Compound & Space group & Case & Theory & Volume [Å³ per atom] & measured \\
\hline
Mg2CdSnTe4 & P2/m & - & SevenNet-0 (machine-learned potential) & 29.0 & - \\
o-HfO2 & Pca21 & at 2.5 GPa & LDA & 10.5 & HfO2 (P21/c) at ambient pressure: volume = 11.53 Å³/atom (diffraction) \\
Cd4Hg2STe5 & P3m1 & -1% biaxial strain in the (0001) plane & PET-OMAD-S (machine-learned potential) & 32.4 & - \\
BaCoNiP2 & I-4m2 & - & LDA & 17.0 & - \\
TaW2N3 & P4/mmm & - & WC & 11.8 & - \\
ordered ZnS0.75Te0.25 & P-4m2 & - & PBEsol+D3 & 21.1 & - \\
Y6Ge3SeS2 & C2/m & - & PBEsol & 23.0 & - \\
Ba2LaAsO6 & C2/m & - & PBEsol+D3 & 14.6 & - \\